When SiSH2 (P4/mmm) is calculated with PBE, the ρ_calc is 2.058 g cm⁻³, the average distance from each atom to its closest neighbor is 1.817 angstrom, the cell parameter a is 3.388 angstrom, the cell length c is 4.370 angstrom and the average distance from the S site to its 2 nearest neighbors is 2.185 angstrom. When HgIn2Se4 (I-4) (-0.75% biaxial strain in the (001) plane) is calculated with PBE, the cell parameter a is 5.973 angstrom, the cell length c is 11.90 angstrom, the ρ_calc is 5.837 g cm⁻³, the average distance from each atom to its closest neighbor is 2.650 angstrom, the shortest bond length from In to its first coordination sphere is 2.638 angstrom and the largest In–ligand distance in the first coordination shell is 2.644 angstrom. Experimentally, unstrained HgIn2Se4 (defect chalcopyrite, I-4) has a density of 6.3 g/cm³. Experimentally, unstrained HgIn2Se4 (I-4) has a = 5.764, c = 11.8 Å.